r²SCAN predicts that Ti2CrSi6 (C222) has a magnetic moment per atom of 0.00 μB/atom. r²SCAN predicts that Al<sub>3</sub>U<sub>2</sub>C<sub>4</sub> (P6<sub>3</sub>/mmc, no. 194) has a magnetic moment per atom of 0.00 μB/atom. r²SCAN gives Al<sub>2</sub>Fe<sub>3</sub>B<sub>2</sub> (Cmmm, no. 65) a magnetic moment per atom of 0.00 μB/atom. r²SCAN+U gives SrFeRuO6 (P312) a magnetic moment per atom of 0.00 μB/atom. r²SCAN predicts that Cu6AlO8Cl (R-3m) has a magnetic moment per atom of 0.25 μB/atom. r²SCAN+rVV10 gives C<sub>14</sub>H<sub>16</sub>CuN<sub>2</sub>O<sub>6</sub> (P2<sub>1</sub>/c, no. 14) a magnetic moment per atom of 0.00 μB/atom. r²SCAN+rVV10 gives eriochalcite (CuCl<sub>2</sub>·2H<sub>2</sub>O) a magnetic moment per atom of 0.00 μB/atom. r²SCAN gives Y3Ag2 (I4/mmm) a magnetic moment per atom of 0.00 μB/atom. r²SCAN predicts that AlCo<sub>2</sub>Zr<sub>2</sub> (Cmmm, no. 65) has a magnetic moment per atom of 0.00 μB/atom. r²SCAN+rVV10 predicts that InEu<sub>3</sub>P<sub>3</sub> (Pnma, no. 62) has a magnetic moment per atom of 3.00 μB/atom. r²SCAN+U predicts that Ba3Mn2HfO9 (P63/mmc) has a magnetic moment per atom of 0.00 μB/atom. r²SCAN gives V6FeIr (Pm-3) a magnetic moment per atom of 0.00 μB/atom. r²SCAN gives CrNaCs<sub>2</sub>H<sub>6</sub> (P-3m1, no. 164) a magnetic moment per atom of 0.00 μB/atom. r²SCAN predicts that Ca3Mn2N4 (C2/m) has a magnetic moment per atom of 0.00 μB/atom. r²SCAN+U predicts that Mo<sub>3</sub>MnK<sub>4</sub>O<sub>12</sub> (P-1, no. 2) has a magnetic moment per atom of 0.00 μB/atom. r²SCAN predicts that Ni3Pt4Ga2 (C2/m) has a magnetic moment per atom of 0.24 μB/atom. r²SCAN+U+rVV10 predicts that PtMn<sub>3</sub>O<sub>8</sub> (R-3m, no. 166) has a magnetic moment per atom of 0.75 μB/atom. r²SCAN gives Cu<sub>2</sub>CaF<sub>6</sub> (I4/mmm, no. 139) a magnetic moment per atom of 0.00 μB/atom. r²SCAN gives RuNiMnGe (F-43m, no. 216) a magnetic moment per atom of 1.25 μB/atom. r²SCAN predicts that Rh<sub>2</sub>Cu<sub>2</sub>Ca<sub>5</sub>O<sub>12</sub> (P1, no. 1) has a magnetic moment per atom of 0.00 μB/atom. r²SCAN gives CoCa<sub>6</sub>N<sub>5</sub> (P6<sub>3</sub>/mcm, no. 193) a magnetic moment per atom of 0.00 μB/atom. r²SCAN predicts that AlNi<sub>2</sub>Sc<sub>8</sub> (C2/m, no. 12) has a magnetic moment per atom of 0.00 μB/atom. r²SCAN+U+rVV10 predicts that CuSO4·H2O (P-1) has a magnetic moment per atom of 0.00 μB/atom. r²SCAN+U predicts that MoBaRbF<sub>6</sub> (P-31c, no. 163) has a magnetic moment per atom of 0.33 μB/atom. r²SCAN predicts that V7Cr (I4/mmm) has a magnetic moment per atom of 0.00 μB/atom. r²SCAN+rVV10 predicts that NpCdI<sub>6</sub> (P-31m, no. 162) has a magnetic moment per atom of 0.00 μB/atom. r²SCAN+U predicts that ScCrO<sub>3</sub> (scandium chromite) (P2<sub>1</sub>3, no. 198) has a magnetic moment per atom of 0.00 μB/atom. r²SCAN predicts that Na2Cd2IrO6 (C2/m) has a magnetic moment per atom of 0.00 μB/atom. In experiments on EuNi5As3 (Cmcm), the saturation moment per atom is 0.82 μB (orthorhombic LaCo5P3-type, in a saturating field, isothermal magnetisation). r²SCAN predicts that EuNi5As3 (Cmcm) has a magnetic moment per atom of 0.00 μB/atom. r²SCAN+U gives MnBiTeO<sub>6</sub> (P2<sub>1</sub>/c, no. 14) a magnetic moment per atom of 0.00 μB/atom. r²SCAN gives F6 Na2 Pu1 Rb1 (#146) a magnetic moment per atom of 0.50 μB/atom. r²SCAN gives Mn3Fe (Immm) a magnetic moment per atom of 0.00 μB/atom.